| crystal | symmetry | system | functional | remark | result | measured |
|---|---|---|---|---|---|---|
| Au2 Sr1 | Imma | - | r2SCAN | - | cell volume per atom 24.7 Å³ per atom | volume 24.15 Å³/atom (diffraction) |
| Fe1 Ga6 Si2 | P-62m | - | r2SCAN | - | cell volume per atom 15.9 Å³ per atom | - |
| Al1 Cs2 F6 Li1 | P-3m1 | - | r2SCAN | - | calculated minimum direct energy gap 8.15 eV | - |
| Ce1 Ge1 Ti1 | P4/nmm | - | r2SCAN | - | density 6.35 g/cm3; energy above the lowest-energy combination of other phases 20 meV atom⁻¹; E_coh 4.88 eV per atom; total density of states (TDOS) at E_F 1.13 per eV per atom | - |
| YAl3N4 | Cm | - | r2SCAN | - | G 64 GPa; Young's modulus 171 GPa | - |
| Co2P2O7 | P21/c | - | r2SCAN+U | - | ΔE_f -2.13 eV per atom | - |
| Rh1 Sb1 Th1(110) surface | F-43m | - | r2SCAN | - | surface energy per unit area 1.18 J m⁻² | - |
| Ti4AlSb2 | I4/mcm | - | r2SCAN | - | G 55 GPa; Young's modulus 137 GPa | - |
| wurtzite MgSe | P63mc | - | DD-r2SCANH with spin-orbit coupling | - | calculated E_g 4.50 eV | MgSe (zincblende, F-43m): band gap 4.0 eV |
| Co1 Ni1 Tb3 | C2/m | - | r2SCAN | - | cell volume per atom 22.4 Å³ per atom | - |
| double perovskite Nd2NiMnO6 | - | - | r2SCAN+U | 4f moments left out | total magnetic moment per atom 0.50 μB per atom | - |
| Hf1 Hg1 | P4/nmm | - | r2SCAN+rVV10 | - | Hf-d PDOS at E_F 1.03 per eV per Hf atom | - |
| As2 Ni2 O8 Sr1(0001) surface | R-3 | - | r2SCAN+U | - | surface energy per unit area 0.50 J m⁻² | - |
| ZnBeSn2N4 | I-4 | - | HSE06 | - | calculated E_g 1.71 eV | - |
| In1 N1(10-10) surface | - | - | r2SCAN | - | valence band maximum below the vacuum level 5.23 eV | - |
| Bi1 Mo1 O4 | P-1 | - | r2SCAN | - | total magnetic moment per atom 0.00 μB per atom | - |
| In2 Sb4 Sn1 Zn1 | I-42m | - | r2SCAN+rVV10 | - | calculated minimum direct energy gap 0.11 eV | - |
| Cu3 In1 O6 | Cmmm | - | spin-polarised G0W0 from HSE06 (with r2SCAN+U's spin-orbit coupling added) | - | splitting between majority- and minority-spin CBMs (HSE06-based G0W0, SOC included) 0.00 eV; SOC-corrected G₀W₀ bandgap (HSE06 starting point) 2.16 eV; onset of unoccupied d states measured from E_C (G0W0+SOC, HSE06 starting point) 0.00 eV | - |
| ordered InTe0.5Se0.5(0001) surface | P-6m2 | - | r2SCAN+rVV10 | - | surface energy per unit area 0.13 J m⁻² | - |
| As4 Sc8 Se3 | C2/m | - | r2SCAN | - | bulk modulus B_0 82 GPa | - |
| minyulite (KAl2(PO4)2F·4H2O) | - | - | HSE06+D3 | - | ΔE_f -2.05 eV per atom | - |
| La1 N2 U1 | R-3m | - | r2SCAN | - | ΔE_f -1.59 eV per atom | - |
| stannite Cu2ZnSiTe4(001) surface | - | - | r2SCAN+rVV10 | may be polar | surface energy per unit area 1.07 J m⁻² | - |
| Bi1 O4 P1 | P21/m | - | r2SCAN | - | density 6.19 g/cm3; energy above the lowest-energy combination of other phases -90 meV atom⁻¹; E_coh 4.93 eV per atom | density 6.323 g/cm³ |
| Ni3 Zr2 | Fdd2 | - | r2SCAN | - | ΔE_f -0.40 eV per atom | - |
| Cu3 Mg2 Rh1(01-15) surface | R-3m | - | r2SCAN | - | WF 4.17 eV | - |
| Mn1 O1 | I-4m2 | - | r2SCAN+rVV10 | - | total magnetic moment per atom 0.00 μB per atom | - |
| Ga4 O8 Sn1 | C2/m | - | r2SCAN | - | bulk modulus B_0 165 GPa | - |
| Pd9Si2 | Pnma | - | r2SCAN | - | G 39 GPa; Young's modulus 110 GPa | - |
| Ba4 Ge3 O10 | Cmce | - | r2SCANh | - | cell volume per atom 14.1 Å³ per atom | - |
| Ca5Al6O14 | Cmc21 | - | diffusion Monte Carlo on cohesion (with LDA's fixed nodes, against r2SCAN) | - | DMC correction to E_coh -0.04 eV per atom | - |
| SrSeO3 | P21/m | (11-1) surface | r2SCAN | - | surface energy per unit area 0.33 J m⁻² | - |